{"formula": "TiCoAl2", "sg": "Pmn21", "xc": "PET-OMat-S (machine-learned potential)", "mean atomic volume [Å³/atom]": 14.1}
{"formula": "PdPtCu6", "sg": "Fm-3m", "xc": "vdW-DF-cx", "mean atomic volume [Å³/atom]": 12.4}
{"formula": "CoNi3Al4", "sg": "Im-3m", "case": "ε_biax = -1% in the (001) plane", "xc": "GGA-PBEsol", "mean atomic volume [Å³/atom]": 11.6}
{"formula": "Hf3ZrO8", "sg": "P-4m2", "xc": "PET-OMat-S (machine-learned potential)", "mean atomic volume [Å³/atom]": 11.3}
{"formula": "PtSn4", "sg": "P4/nbm", "xc": "MACE-MPA-0 (machine-learned potential)", "mean atomic volume [Å³/atom]": 24.7, "expt.": "PtSn4 (Ccce): volume = 23.39 Å³/atom (diffraction)"}
{"formula": "Ni3Sb2PBr", "sg": "C2", "case": "+2.25% strain applied along the [100] axis", "xc": "MACE-MPA-0 (machine-learned potential)", "mean atomic volume [Å³/atom]": 18.8}
{"formula": "K2Na2OI2", "sg": "I4/mmm", "xc": "SevenNet-l3i5+D3(BJ) (machine-learned potential)", "mean atomic volume [Å³/atom]": 30.3}
{"formula": "IrPtO4", "sg": "Pmmm", "case": "ε_biax = -1% in the (001) plane", "xc": "MACE-MPA-0 (machine-learned potential)", "mean atomic volume [Å³/atom]": 11.0}
{"formula": "Ba2TiSnO6", "sg": "Pmm2", "xc": "PET-OMat-S (machine-learned potential)", "mean atomic volume [Å³/atom]": 14.1}
{"formula": "2H-SnS2", "case": "ε_biax = -0.8% in the (0001) plane", "xc": "r²SCAN+D3(BJ)", "mean atomic volume [Å³/atom]": 22.7}
{"formula": "MnAs", "sg": "P6_3/mmc", "case": "starting from the wurtzite structure", "xc": "optB88-vdW", "remark": "not the ground state", "mean atomic volume [Å³/atom]": 20.2, "expt.": "MnAs (Pnma): volume = 16.73 Å³/atom (diffraction)"}
{"formula": "K2IrF6", "sg": "P-3m1", "xc": "MACE-MPA-0 (machine-learned potential)", "mean atomic volume [Å³/atom]": 16.3, "expt.": "volume = 15.00 Å³/atom (diffraction)"}